First-principles data

According to HSE06, Y incorporated on the Ca sublattice in CaBiO₂I [I4mm] (1 of 5 replaced) has a calculated maximum bandgap in the neighbourhood of the Fermi energy of 2.689 eV and a calculated highest occupied to lowest unoccupied eigenvalue gap of 0.000 eV.
At the GGA-PBEsol level, SnSeTe(010) [Pnma] (film thickness 6.0 Å) shows a surface energy per unit area of 0.34 J/m^2.
According to HSE06, Co₃Rh₅Zn₄B₄ [P1] has a DOS near E_F (about ±0.4 eV) of 0.293 states/eV per atom.
According to SCAN, V₃GaC [Cmcm] (remark: doubtful: it includes the strain energy of another functional's geometry) has an enthalpy of formation of -0.52 eV atom⁻¹.
According to PBE0@PBE, Ga₂AlAs₃ [I-4m2] has a calculated maximum bandgap in the neighbourhood of the Fermi energy of 2.278 eV and a calculated highest occupied to lowest unoccupied eigenvalue gap of 2.278 eV.
At the GGA-PBEsol level, S incorporated on the B sublattice in AlB2-type magnesium diboride [P6/mmm] (1 of 48 replaced) shows a substitution energy E_sub of -0.29 eV.
According to r²SCAN, a neutral Ga-on-P antisite (site 3 of 3) in Ga6NP3As2 [Pm] (24-atom cell) has an average nearest-neighbor outward relaxation at the defect site of 0.070 Å and a maximum host-atom displacement Δr_max of 0.119 Å.
At the r²SCAN level, a neutral Ag-on-Zn antisite defect in Pd₉AgZn₂ [P4/mmm] (48-atom host supercell) shows a DOS near E_F (about ±0.4 eV) of 0.822 states/eV per atom.
According to GGA-PBEsol, Ta₄BP [I422] has a volume per atom of 14.3 Å³ per atom.
At the r²SCAN level, In substituting for Ge (next to 3 Ir and 6 Mg) in MgIrGe [P-62m] (1 in 9) shows a DOS near E_F (about ±0.4 eV) of 0.310 states/eV per atom.
According to r²SCAN, a neutral vacant vanadium site (10-fold site) in TiV₂WSi₈ [P2] (36-atom host supercell) has a DOS near E_F (about ±0.4 eV) of 0.359 states/eV per atom.
At the GGA-PBEsol level, Sn substituting for In in D019 Ti3In [P63/mmc] (1 in 6) shows a substitution energy E_sub of -0.79 eV.
According to r²SCAN, neutral interstitial H in Al₃BN₂P₂ [P3m1] (32-atom supercell, elemental reference states) has a formation energy of 0.67 eV.
According to r²SCAN, HfPtAl [P-62c] has a lattice parameter a of 7.096 Å and a unit-cell edge length c of 7.168 Å. Experimentally, it has a = 7.092, c = 7.115 Å (polycrystal, X-ray powder diffraction).
At the HISS level, ordered InP₀.₅As₀.₂₅Sb₀.₂₅(11-20) [P3m1] (film thickness 10.7 Å) (remark: doubtful: it includes the strain energy of another functional's geometry) shows a surface energy per unit area of 0.48 J/m^2.
According to r²SCAN, YNi2Al2 [I4/mmm] has an enthalpy of formation of -0.60 eV atom⁻¹.
According to GGA-PBEsol, TbIr2Ge2 [P4/nmm] has a volume per atom of 17.5 Å³ per atom.
At the GGA-PBEsol level, dinickel silicide(100) [P4/nmm] (film thickness 11.9 Å) shows a DOS near E_F (about ±0.2 eV) of 0.385 states/eV per atom.
According to HSE06, a neutral Al vacancy (site 1 of 6) in WAl3 [C2/m] (32-atom cell, W-rich) (remark: doubtful: it includes the strain energy of another functional's geometry) has a formation energy of 2.45 eV.
At the PBEsol+D3 level, Cd5HgS2Se4 [P3] (remark: doubtful: it includes the strain energy of another functional's geometry) shows an enthalpy of formation of -0.52 eV atom⁻¹.
According to HSE06, a neutral Ni vacancy (site 1 of 3) in Y2Ni4CuAs3 [P-4m2] (30-atom cell) has a DOS near E_F (about ±0.4 eV) of 0.333 states/eV per atom.
According to MS-PBEl, a neutral vacant vanadium site in TaVB₃ [Cmcm] (50-atom host supercell) has a DOS near E_F (about ±0.4 eV) of 0.284 states/eV per atom.
According to HSE06, Fe₅Pt₄Pd(101) [P4/mmm] (film thickness 10.6 Å) has a calculated band gap of 0.00 eV.
According to r2SCAN+D3(BJ), Ga incorporated on the In sublattice (site 1 of 4) in ordered InSe₀.₅S₀.₅ [P6₃mc] (1 of 24 replaced) has a lattice parameter a of 3.936 Å, a unit-cell edge length c of 33.11 Å, an avg. dopant–NN distance (4 neighbors) of 2.506 Å and a volume change per atom of -0.763 %.
At the r²SCAN level, Co₃Ge₂ [C2/m] shows a DOS near E_F (about ±0.4 eV) of 0.489 states/eV per atom.
At the GGA-PBEsol level, Ti₆AuGa₅ [Immm] shows a θ_D^el of 392.1 K.
At the GGA-PBEsol level, Sc₃Sb₂Te [C2/m] (remark: doubtful: it relaxed to a cell whose proportions differ from the given one's by over 8%) shows an enthalpy of formation of -1.08 eV atom⁻¹.
At the r²SCAN level, Cd5S4Se [I-4] shows an enthalpy of formation of -0.78 eV atom⁻¹.
According to HSE06, Br incorporated on the O sublattice in cubic barium zirconate [Pm-3m] (1 of 24 replaced) (remark: doubtful) has a total magnetization of the cell of 1 μB.
According to PBEsol+SOC, CrMn₂Si(110) [P4/mmm] (film thickness 3.9 Å) (remark: doubtful) has a magnetic moment per atom of 0.57 Bohr magnetons per atom.
According to HSEsol, BaIrAs₂(001) [Cmcm] (film thickness 4.5 Å) has a DOS near E_F (about ±0.2 eV) of 0.389 states/eV per atom.
At the r2SCAN+SOC level, Hg substituting for In in PtIn2 [Fm-3m] (1 in 16) shows a substitution energy E_sub of 0.77 eV.